formula, symmetry, system, experiment, method, remark, result
NiAs-type PtSb, P63/mmc, +2% biaxial strain in the (11-20) plane, -, GGA-PBE, -, strain perpendicular to the (11-20) plane -2.546 %
Cd6S3Se2Te, P3m1, -, -, GGA-PBE, -, enthalpy of formation -0.58 eV atom⁻¹
B2 RuTi, -, at 3 GPa, -, GGA-PBE, without LO-TO splitting, maximum zone-center phonon frequency (no LO-TO splitting) 226 cm⁻¹
AgGaSeTe, Cc, -, -, GW (G0W0 from PBE), -, calculated bandgap 0.88 eV
VNbLi2O6, R3, -, -, GGA-PBEsol, -, atomic volume 10.3 Å³/atom
A15 V3Si, -, at 4 GPa, "V3Si (Pm-3n) at ambient pressure: band gap 0 eV (a metal, no gap)", LDA, -, calculated bandgap 0.00 eV
TaMoCo2, Cmmm, +3.6% shear strain between [001] and [100], -, GGA-PBE, -, ΔE vs. the undeformed cell 1.348 meV atom⁻¹; shear stress τ 0.859 GPa
Ba4FeNiO8, Pc, -, -, HSEsol, -, highest spin magnetic moment among all atomic sites 2.934 μ_B
alpha-MnS, -, -, "Debye temperature 420 K (NaCl structure, from elastic constants, from measured elastic constants)", PET-OMat-S (machine-learned potential), not the ground state, longitudinal sound velocity vl (polycrystalline) 5.286 km s⁻¹; polycrystalline transverse sound velocity 3.316 km s⁻¹; Debye temperature derived from elastic moduli 437.2 K
AlB5N6, Amm2, -, -, HSE, -, calculated smallest valence-to-conduction band gap at the same k-point 4.406 eV
Mn2ZnSe4, Fd-3m, -1% biaxial strain in the (001) plane, -, GGA-PBEsol, -, crystallographic density Dx 5.754 g/cm3; mean nearest-neighbor separation 2.448 Å; shortest center-to-vertex distance in the Mn coordination polyhedron 2.507 Å; maximum first-shell Mn–neighbour separation r_max 2.531 Å; strain perpendicular to the (001) plane 1.321 %
CdZnSSe, Pmm2, -, "Cd0.5Zn0.5S0.5Se0.5 (wurtzite, P63mc): band gap 2.43 eV (film, 300 K, optical transmission)", LAK, -, calculated smallest valence-to-conduction band gap at the same k-point 1.696 eV
TaTeSe, -, "atomically thin sheet, +0.8% uniaxial strain in its plane, at right angles to a shortest lattice vector", -, r²SCAN, -, lattice parameter a 3.575 Å; unit-cell parameter b 6.243 Å; mean nearest-neighbor separation 2.665 Å; thickness d from the bottommost to the topmost atom 3.804 Å; shortest center-to-vertex distance in the Ta coordination polyhedron 2.593 Å; maximum first-shell Ta–neighbour separation r_max 2.820 Å
InScN2, R-3m, -2% biaxial strain in the (10-10) plane, -, GGA-PBE, -, lattice parameter a 3.299 Å; lattice constant c 15.45 Å; crystallographic density Dx 6.529 g/cm3; mean nearest-neighbor separation 2.252 Å; shortest center-to-vertex distance in the Sc coordination polyhedron 2.233 Å; maximum first-shell Sc–neighbour separation r_max 2.280 Å
Al2InGaO6, P-3m1, +0.8% biaxial strain in the (0001) plane, -, GGA-PBE, -, lattice parameter a 3.218 Å; lattice constant c 11.89 Å; crystallographic density Dx 5.207 g/cm3; mean nearest-neighbor separation 1.938 Å; shortest center-to-vertex distance in the Ga coordination polyhedron 2.094 Å; maximum first-shell Ga–neighbour separation r_max 2.094 Å
Si8C7Ge, Pm, -, -, LDA, doubtful: it includes the strain energy of another functional's geometry, enthalpy of formation -0.05 eV atom⁻¹
Bi2MnS4, -, atomically thin sheet, -, HSE, -, calculated bandgap 1.81 eV
Pb2SSe, P4/mmm, -, -, r²SCAN, doubtful: it includes the strain energy of another functional's geometry, enthalpy of formation -0.66 eV atom⁻¹
CoCd2MgO4, Cm, -, -, GGA-PBEsol, -, average DOS within approximately ±0.4 eV of the Fermi level 0.329 states/eV per atom; highest spin magnetic moment among all atomic sites 2.223 μ_B
Ni2Pt3Fe, Pmmm, +1% biaxial strain in the (001) plane, -, GGA-PBE, doubtful, average DOS within approximately ±0.4 eV of the Fermi level 1.229 states/eV per atom; DOS spin polarization near EF -42.53 %; highest spin magnetic moment among all atomic sites 3.027 μ_B; ΔE vs. the undeformed cell 3.154 meV atom⁻¹
InSc7N8, C2/m, -0.5% biaxial strain in the (010) plane, -, GGA-PBEsol, -, harmonic mean of the directional hole effective masses 0.391 m_0
ZrSr2O4, Pbam, -0.5% biaxial strain in the (010) plane, -, GGA-PBE, -, lattice parameter a 6.059 Å; unit-cell parameter b 10.41 Å; lattice constant c 3.387 Å; crystallographic density Dx 5.138 g/cm3; mean nearest-neighbor separation 2.233 Å; shortest center-to-vertex distance in the Sr coordination polyhedron 2.498 Å
V2YLaO6, P-3m1, spins alternating (0001) planes, -, GGA-PBEsol, doubtful, average DOS within approximately ±0.2 eV of the Fermi level 0.406 states/eV per atom
ScCuF4, Cmmm, at 1 GPa, -, GLLB-SC, -, calculated smallest valence-to-conduction band gap at the same k-point 3.753 eV